Computed values

Bi$_{3}$SbTe$_{4}$Br$_{4}$ [Cm, monoclinic] by rVV10 => compression modulus 21 GPa
Ta$_{4}$NbMoC$_{3}$ [P3m1, trigonal] by HSE06 => enthalpy of formation -0.66 eV/atom
Ti4Cr [I4/m], -3% biaxial strain in the (001) plane by PBEsol => mean atomic volume 14.8 Å^3/atom
AuSnSb [P2$_{1}$3, cubic] by PBEsol => polycrystalline P-wave velocity 3.390 km s⁻¹, polycrystalline shear wave velocity 1.544 km s⁻¹, θ$_{D}$ from elastic constants 178.7 K
RbAlC$_{2}$O$_{6}$ [R-3, rhombohedral] by r²SCAN+D3(BJ) => ε$_{s}$ 5.7
Hg$_{4}$SnSe$_{5}$ [I4/mmm, tetragonal] by r²SCAN+SOC => mean atomic volume 24.1 Å^3/atom
strontium pyrotantalate [C2/m, monoclinic], same cell size and shape as Ca$_{2}$Ta$_{2}$O$_{7}$ by HSE03+SOC => calculated band gap E$_{g}$ 6.01 eV; vs observed: unstrained Sr2Ta2O7 (Cmcm): band gap = 4.6 eV
rhombohedral KNbO3 [R3m], -1.5% uniaxial strain along [1-100] by r²SCAN => mean atomic volume 13.0 Å^3/atom; vs observed: unstrained KNbO3 (P4mm): volume = 12.98 Å³/atom (diffraction)
V$_{3}$Al [P4/mmm, tetragonal] by r²SCAN => unit-cell edge length a 3.067 Å, lattice parameter c 5.847 Å, density 5.429 g/cm3, nearest-neighbor distance averaged over all atoms 2.578 Å, smallest first-neighbour distance of aluminum 2.697 Å, longest Al–X distance (X = first-shell neighbor) 3.067 Å
Al$_{3}$PAs$_{2}$ [P3m1, trigonal] by PBEsol => polycrystalline shear wave velocity 3.551 km s⁻¹, θ$_{D}$ from elastic constants 419.2 K
A15 iron, +2.4% equibiaxial strain in (001) by MEAM (force field) => minimum optical phonon frequency ω$_{min}$ at the Γ point (imaginary modes negative) 119.5 cm-1
Hg$_{2}$SiGePAs$_{3}$ [P1, triclinic] by PET-OMat-S (machine-learned potential) => isotropic shear modulus μ (Hill approximation) 28.89 GPa, VRH Young's modulus 74.11 GPa, Poisson's ratio (Voigt–Reuss–Hill average) 0.283, polycrystalline P-wave velocity 3.889 km s⁻¹, polycrystalline shear wave velocity 2.140 km s⁻¹, θ$_{D}$ from elastic constants 243.1 K